Within DFT-LDA, B2 iron monoaluminide is found to have a DOS within ~0.4 eV of E<sub>F</sub> of 1.233 states/eV per atom, a spin polarization near the Fermi level of -47.89 % and a largest atomic spin magnetic moment of 0.658 μB. In the lab, it shows an ordered moment of 0 μB (for Fe).
monoclinic Al2 B3 N6 Sc1 [Cm, No. 8] was studied in r2SCAN meta-GGA (remark: doubtful: it includes the strain energy of another functional's geometry), where its E<sub>form</sub> equals -1.12 eV atom⁻¹.
Within r2SCAN meta-GGA, the Ta<sub>V</sub>[0] defect (site 3 of 4) in trigonal Hf1 Ta3 V8 [P3m1, No. 156] (36-atom cell) is found to have a DOS within ~0.4 eV of E<sub>F</sub> of 1.154 states/eV per atom.
The Hg<sub>Li</sub> defect in cubic lithium oxide (Li<sub>2</sub>O) [Fm-3m, No. 225] (1 in 32) was studied in r2SCAN+D4, where its M<sub>tot</sub> per cell equals 1 μB and its largest atomic spin magnetic moment equals 0.146 μB.
Within sX-LDA, the (010) surface of Sr3As2 [Immm] (6.0 Å film) is found to have a valence band maximum below the vacuum level of 3.25 eV.
Within GGA-PBEsol, monoclinic Co1 Cu10 Ni3 [C2, No. 5] is found to have an E<sub>form</sub> of 0.06 eV atom⁻¹.
Within HSE06 hybrid DFT, the (11-20) surface of Zr3NbC2N2 [R-3m] (4.8 Å film) is found to have an E<sub>vac</sub> − E<sub>F</sub> of 3.01 eV.
Within r2SCAN+SOC, the (110) tetragonal Ag1 Au1 Ta1 surface [P4/nmm, No. 129] (8.1 Å film) is found to have an E<sub>vac</sub> − E<sub>F</sub> of 4.47 eV.
Within HSE06 hybrid DFT, SrNiAs2 [Cmcm] is found to have a computed band-gap energy of 0.00 eV.
Within HSE06 hybrid DFT, the (110) tetragonal Ga1 Mg1 Ru1 surface [I4mm, No. 107] (6.7 Å film) (remark: doubtful: it includes the strain energy of another functional's geometry) is found to have a surface energy γ of 1.61 J m⁻².
The v<sub>Br</sub>[0] defect in rhombohedral Ba1 Bi1 Br1 Ca1 [R-3m, No. 166] (32-atom cell, from the pure elements) was studied in PET-OMat-S (machine-learned potential), where its formation enthalpy equals 3.60 eV.
Within GGA-PBEsol, the Ga<sub>i</sub>[0] defect in triclinic As1 Ga6 P2 Sb3 [P1, No. 1] (24-atom cell, from the pure elements) (remark: doubtful) is found to have a formation enthalpy of 1.37 eV.
Within r2SCAN+rVV10, a neutral N vacancy in Ti2N [P-3m1] (27-atom cell, N-rich) is found to have a formation enthalpy of 4.62 eV.
cubic Au1 Ti1 Zn2 [F-43m, No. 216] was studied in r2SCAN meta-GGA, where its V/N equals 15.3 A^3/atom.
Within DFT-LDA, the (010) surface of InGaAsSb [Cm] (10.8 Å film) is found to have an electron affinity of 4.23 eV.
the (10-10) hexagonal La3 Pt2 Rh1 Sn3 surface [P-62m, No. 189] (6.6 Å film) was studied in PET-MAD-S 1.6 (machine-learned potential), where its surface energy γ equals 1.11 J m⁻².
The S<sub>Se</sub> defect (site 1 of 3) in a sheet of ordered WSe<sub>1.5</sub>Te<sub>0.5</sub> (16.7% S) was studied in r2SCAN meta-GGA (remark: doubtful), where its electron affinity equals 5.27 eV.
Hg3Te2Se [Pm] was studied in Stillinger-Weber (force field), where its mixing energy relative to HgSe and HgTe in the R3m structure equals 7.512 meV atom⁻¹.
Within GGA-PBEsol, the Ga<sub>Al</sub> defect in L21 Co<sub>2</sub>FeAl (1 in 8) is found to have a substitutional energy of 0.43 eV.
trigonal In1 Se3 Sn1 [P-31m, No. 162] was studied in rVV10, where its DOS within ~0.2 eV of E<sub>F</sub> equals 0.088 states/eV per atom, its Voigt–Reuss–Hill shear modulus equals 10.25 GPa, its Young's modulus E in the Hill approximation equals 27.60 GPa, its C11 equals 76.29 GPa, its C12 equals 28.94 GPa and its C13 equals 13.09 GPa.
The Ge<sub>N</sub> defect in chalcopyrite-type CuPN<sub>2</sub> (5% Ge) was studied in HISS (remark: doubtful), where its computed largest energy gap near the Fermi level equals 1.137 eV.
trigonal Mg1 S1 Se2 Zn2 [P3m1, No. 156] was studied in HSEsol, where its computed band-gap energy equals 2.43 eV.
Within GGA-PBEsol, the (11-20) trigonal As2 C2 Hf1 Ti3 surface [P3m1, No. 156] (4.8 Å film) is found to have a surface energy γ of 2.32 J m⁻².
Within HLE17, the In<sub>Al</sub> defect (site 1 of 3) in monoclinic Al3 As2 B3 P4 [Cm, No. 8] (1 in 6) is found to have a computed largest energy gap near the Fermi level of 0.757 eV and a computed E<sub>LUMO</sub> − E<sub>HOMO</sub> of 0.757 eV.